Simulation summary

## orthorhombic tantalum vanadium nitride (TaVN2) (space group Imm2), uniaxial strain ε = -4.5% along [010]
PBE results
lattice parameter a: 2.901 Å
b-axis lattice constant: 10.63 Å
unit-cell parameter c: 4.981 Å
calculated density: 11.24 g/cm3
average nearest-neighbour interatomic distance: 2.096 Å
shortest V–X distance (X in the first shell): 2.094 Å

## monoclinic PtPdSe3S (space group P2_1)
r2SCAN+rVV10 results
CBM effective mass: 0.43 mₑ

## trigonal BaSb2O6 (barium antimonate) (space group P-31m), +2.4% (0001) biaxial strain, out-of-plane dimension fixed
PW91 results
ΔE vs. the undeformed cell: 15.35 meV/atom
mean biaxial stress (tension positive): 5.814 GPa

## monoclinic zirconium titanium oxide (ZrTi3O8) (space group Cm), uniaxial strain ε = +3% along [100]
PW91 results
V/N: 12.5 A^3/atom

## tetragonal lead indium oxide (Pb3In2O6) (space group I4/mmm)
PBEsol results
V/N: 15.9 A^3/atom

## trigonal lutetium indium gallium oxide (LuInGa2O6) (space group P-3m1)
MACE-MPA-0 (machine-learned potential) results
lowest zone-center optical phonon frequency (negative if imaginary): 78.40 cm⁻¹

## vacancy-ordered double perovskite cesium tin(IV) chloride (space group Fm-3m)
r2SCAN results
VRH Poisson's ratio: 0.270
polycrystalline longitudinal elastic wave velocity vl: 2.435 km s⁻¹
speed of sound (shear waves, polycrystal): 1.366 km s⁻¹
Debye temperature (elastic): 142.8 K

## rhombohedral Tl3AsO3 (space group R3m)
r2SCAN results
CBM effective mass: 0.66 mₑ

## hexagonal lanthana
GW (G0W0 from PBE) results
calculated lowest direct bandgap: 5.306 eV
experiment: La2O3 (C-form, Ia-3): optical gap = 5.6 eV (film, onset of strong absorption, UV absorption edge)

## monoclinic Sn4SSe7 (space group C2)
r2SCAN results
V/N: 32.1 A^3/atom

## trigonal In3Al2BN6 (space group P31m), uniaxial strain ε = +1% along [0001]
PBE results
average Poisson strain: -0.253 %

## trigonal copper indium aluminum oxide (Cu2InAlO4) (space group P-3m1), (10-10) plane strained biaxially by +1%
PBEsol results
remark: without LO-TO splitting
top zone-centre optical mode: 725 cm⁻¹

## tetragonal intermetallic BaAl4 (space group I4/mmm), uniaxial strain ε = +0.75% along [001]
revPBE+SOC results
DOS near EF (about ±0.2 eV): 0.276 states/eV per atom

## α-NiS (space group P63/mmc), +2% biaxial strain in the (0001) plane
rSCAN results
V/N: 13.4 A^3/atom
experiment: unstrained NiS (P63/mmc): volume = 13.60 Å³/atom (diffraction)

## sphalerite zinc telluride, (001) plane strained biaxially by +1.6%
PBEsol results
calculated lowest direct bandgap: 1.086 eV
experiment: unstrained ZnTe (sphalerite, F-43m): band gap = 2.25 eV (at Γ)

## tetragonal Li2CaSiO4 (lithium calcium silicate) (space group I-42m)
BLYP results
remark: doubtful: it includes the strain energy of another functional's geometry
ΔEf: -2.80 eV per atom